Formula & Symmetry & Functional & Remark & ΔE$_f$ [eV atom⁻¹] & experiment \\
\hline
TiHf$_2$Si$_2$ & C2/m, no. 12 & LAK & doubtful: it includes the strain energy of another functional's geometry & -0.7 & - \\
Ti3Ga2N & P4132 & SOGGA & doubtful: it includes the strain energy of another functional's geometry & -1.1 & - \\
AlZn$_4$Cu$_4$ & I4/mmm, no. 139 & HSE06 & doubtful: it includes the strain energy of another functional's geometry & -0.1 & - \\
PdRb$_2$Br$_4$Cl$_2$ & I4/mmm, no. 139 & r2SCAN & - & -1.3 & - \\
In$_6$AuNiCoPd & Pm, no. 6 & vdW-DF-cx & doubtful: it includes the strain energy of another functional's geometry & -0.1 & - \\
CuBaAs & I4$_1$md, no. 109 & HSE06 & doubtful: it includes the strain energy of another functional's geometry & -0.9 & - \\
NbTiSi & Ima2, no. 46 & r2SCAN & - & -0.7 & - \\
Cu$_5$Co$_3$Ru$_2$ & P$\bar{6}$m2, no. 187 & PBEsol & - & 0.1 & - \\
stannite CdCu$_2$GeS$_4$ & - & r2SCAN & - & -0.5 & - \\
TiNb5Ta2C6 & Amm2 & PET-OMAD-S (machine-learned potential) & - & -0.7 & - \\
AlGa$_2$Ta & I4/mmm, no. 139 & PET-OMAD-S (machine-learned potential) & - & -0.2 & - \\
Sb$_2$SeTe$_2$ & P2$_1$/m, no. 11 & rVV10 & - & -0.1 & - \\
Zr2Fe3Si & P63/mmc & r2SCAN & - & -0.5 & - \\
FeMo$_2$CrTa$_2$ & C2/m, no. 12 & SevenNet-0 (machine-learned potential) & - & -0.2 & - \\
RhAg$_5$Ir$_8$ & Amm2, no. 38 & LDA & doubtful: it includes the strain energy of another functional's geometry & 0.3 & - \\
UTi2O6 & C2/m & PBEsol & - & -3.2 & formation enthalpy -2978 kJ/mol (for the composition U₀.₉₇Ti₂.₀₃O₆, at 298 K, by oxide melt solution calorimetry) \\